1. Li2TlAsO4 (I-42m): DFT-PBEsol formation energy -1.58 eV per atom
2. NaCd2InSe2S2 (Fmm2): DFT-PBEsol hole mass (harmonic mean over directions) 0.366 m_e, shear modulus (Hill average) 11.94 GPa, Young's modulus (Hill average) 32.80 GPa, highest zone-centre vibration of the computed cell 300.6 cm⁻¹, energy of mixing from NaCd2InS4 and NaCd2InSe4 in the I-42m structure 2.545 meV/atom, Poisson's ratio (Hill average) 0.373
3. Ti3Au2NiInAl2 (Amm2), on the lattice of Ti3Ir2NiInAl2: optPBE-vdW density of states within about 0.2 eV of the Fermi level 0.797 states/eV per atom
4. MgGeN2 (R-3m), +3% biaxial strain in the (10-10) plane: r2SCAN0 theoretical band gap 4.32 eV; vs lab value: MgGeN2 (Pna21): band gap = 4.28 eV (film, optical transmittance)